DFT results

Mg<sub>2</sub>STe in No. 122
functional: DFT-HSE06
calculated band gap: 3.4 eV

LuCuAs2 in P4/nmm
functional: DFT-r2SCAN
density of states within about 0.4 eV of the Fermi level: 0.225 states/eV per atom

Zr<sub>2</sub>Sn<sub>3</sub>Se<sub>10</sub> in No. 12, atomically thin sheet, 1-layer-thick film
functional: HSE12s
ionization energy: 6.5 eV

Ca<sub>2</sub>Au<sub>3</sub>InAl<sub>4</sub> in No. 115, neutral In on the Ca site, 30 atoms/cell
functional: HSE12s
density of states within about 0.4 eV of the Fermi level: 0.353 states/eV per atom

Ga2Al2AsSb3 in P-4m2, In substituting for Ga, 1 in 8
functional: DFT-HSE06
calculated widest gap near the Fermi level: 1.081 eV
calculated gap between filled and empty levels: 1.081 eV

Cu2ZnSiS4 in Pmn21, I substituting for S (site 2 of 3), 1 in 16
functional: DFT (LDA)
remark: doubtful: it includes the strain energy of another functional's geometry
substitution energy: 2.7 eV

(100) SnGe<sub>7</sub>C<sub>2</sub> surface in No. 119, 3.7 Å thick layer
functional: DFT (LDA)
remark: doubtful
work function: 4.2 eV

LiMgPdSn-type CrFeCoGe
functional: OFR2
net magnetic moment: 0.8 μB/atom
experimental value: saturation moment per atom = 0.7625 μB (polycrystal, 1.8 K, VSM)